DFT results

* C11H20PPd [P-1]: r2SCAN+rVV10 hull distance 128 meV atom⁻¹, cohesive energy per atom 4.33 eV/atom, density ρ 1.73 g cm⁻³
* K2RuBr4Cl2 [C2/m]: r2SCAN+rVV10 mean combined spin moment of each Ru atom and the polarization it induces 2 Bohr magnetons
* Np3AmO8 [R-3m]: HSE06 calculated spin-resolved band gap (one channel) 5.24 eV
* Cs2NiPd3F12 [C2/m]: r2SCAN+U hole effective mass along b 0.97 m_e, effective mass of holes at an angle of 5° to [10−1] 23 m_e
* CrMn2Co [P4/mmm]: r²SCAN dNN(Mn–Co) 2.50 Å, dNN(Cr–Mn) 2.57 Å
* PtSi3P2 [P1]: r²SCAN effective mass of holes at 43° to the bc-plane normal 0.19 m_e, hole mass mh at 4° off the b-axis 0.56 m_e, hole effective mass at 43° from the c axis 0.69 m_e
* CsCo2RhCl8 [R-3]: HSE06 calculated E_gap 3.01 eV
* HfZr2C3 [P-3m1]: r²SCAN imaginary dielectric function ε2 (interband only) at 3 eV 10, imaginary dielectric function ε2 (interband only) at 5 eV 9.6
* Sc3InAl [Cmcm]: r²SCAN enthalpy of formation -0.40 eV/atom
* tetragonal Cu2CdGeSe4: r2SCAN shifted to the HSE06 gap calculated absorption onset energy minus bandgap 0.01 eV, photon energy hν at the 10 per micron onset of direct absorption 1.81 eV, α_dir(589 nm) 19 per μm, ideal PCE at 0.5 μm absorber thickness (direct transitions only) 27.0 %
* Ca3IrIn3Ge2 [P-62m]: r²SCAN volume per atom 22.8 Å³/atom
* Sr2Pd3Al4Ge [P-4m2]: r²SCAN imaginary dielectric function ε2 (interband only) at 0.5 eV 72, imaginary dielectric function ε2 (interband only) at 0.75 eV 40, imaginary dielectric function ε2 (interband only) at 1 eV 37, imaginary dielectric function ε2 (interband only) at 1.25 eV 30, imaginary dielectric function ε2 (interband only) at 1.5 eV 22, imaginary dielectric function ε2 (interband only) at 2 eV 17
* La2TeO6 [P321]: r²SCAN calculated Eg^dir 3.58 eV, calculated band gap in the presence of spin-orbit coupling 3.58 eV [measured: La2TeO6 (P212121): band gap 4.3 eV (powder, diffuse reflectance), optical gap 4.3 eV (roughly, at an unstated temperature, from a diffuse-reflectance Tauc plot, on a powder)]
* ScNbGa [P4/nmm]: r²SCAN DOS at the Fermi level 0.35 per eV per atom
* La3Al2I2 [C2/m]: r2SCAN+rVV10 elastic tensor component C11 93.6 GPa, elastic tensor component C12 14.9 GPa, elastic tensor component C13 18.6 GPa, elastic tensor component C22 81.9 GPa, elastic tensor component C23 30.9 GPa, elastic tensor component C33 66.1 GPa
* Sr2HgAs2 [Cmc21]: r2SCAN+rVV10 dNN(Hg–As) 2.70 Å, dNN(Sr–As) 3.05 Å
* C13H17NO4S [P21]: r2SCAN+rVV10 calculated E_gap 4.42 eV
* C16H15AgN4O3S [P-1]: r2SCAN+rVV10 effective mass of holes at an angle of 2° to [1−10] 4.6 m_e, effective mass of holes at an angle of 24° to [11−1] 17 m_e, effective mass of holes at an angle of 13° to [101] 24 m_e
* Ca2Pd4SnSb3 [P-4m2], 121Sb Mössbauer spectroscopy: r²SCAN average isomer shift relative to InSb 1.03 mm/s
* ordered Rb2AuSb0.5P0.5 [Amm2]: r2SCAN+rVV10 Sb 5p orbital occupancy per atom 4.4, centroid of the occupied Sb 5p PDOS (E_VBM = 0) -1.48 eV, P 3p orbital occupancy per atom 4.4, centroid of the occupied P 3p PDOS (E_VBM = 0) -1.77 eV
* NbAs2 [C2/m]: r²SCAN bulk elastic modulus 135 GPa
* La2W2C3 [C2/m]: r²SCAN lanthanum 5d density of states at the Fermi energy per eV per lanthanum atom 0.31, lanthanum 4f density of states at the Fermi energy per eV per lanthanum atom 0.076, tungsten 5d density of states at the Fermi energy per eV per tungsten atom 0.50, carbon 2p density of states at the Fermi energy per eV per carbon atom 0.11
* CmCr2B6 [Immm]: r²SCAN real relative permittivity (n² − k²) at 633 nm 0.55, imaginary permittivity ε″ at 633 nm 17
* Hf2MoGa [P4/mmm]: r²SCAN perceptual lightness L* 77, a* coordinate in CIELAB color space 1, CIELAB b* 2, metric chroma C*ab 2
* C2H10N2Nd2O16S4 [P-1]: r2SCAN+rVV10 in-plane me* 3.0 m_e, me* (DOS) 4.5 m_e, effective conduction band density of states (300 K) 2.4e+20 cm⁻³, E_CB2 − E_CB1 0.16 eV, effective mass of holes 14 m_e, intralayer hole effective mass 12 m_e
* Nb3V3Rh2 [R32]: r²SCAN shear modulus of elasticity 98.2 GPa, E-modulus 256 GPa, Poisson's ratio 0.31, density ρ 8.67 g cm⁻³, bulk modulus −V(∂P/∂V) 220 GPa, universal anisotropy 0.42
* Th2B2C3 [Pnnm]: r²SCAN mean atoms-in-molecules (AIM) charge on Th 2.18 e, mean atoms-in-molecules (AIM) charge on B 1.23 e, mean atoms-in-molecules (AIM) charge on C -2.27 e
* LaAuS2 [Pbcm]: r²SCAN main component Vzz of the EFG tensor at La -5.81 ×10²¹ V/m², lanthanum electric field gradient (EFG) asymmetry parameter 0.64, La NQCC (absolute value) 29.0 MHz, highest pure quadrupole resonance frequency of lanthanum 5.94 MHz
* Ga2Te2S [Cc]: r2SCAN+rVV10 dNN(Ga–S) 2.34 Å, dNN(Ga–Te) 2.54 Å
* Ba2Ru3O8 [C2/m], 99Ru Mössbauer spectroscopy: r²SCAN mean isomer shift δ with respect to metallic ruthenium -0.26 mm/s
* La3CoC4 [C2/m]: r²SCAN bulk elastic modulus 99 GPa
* CoRhF6 [C2]: r2SCAN+U elastic tensor component C46 5.2 GPa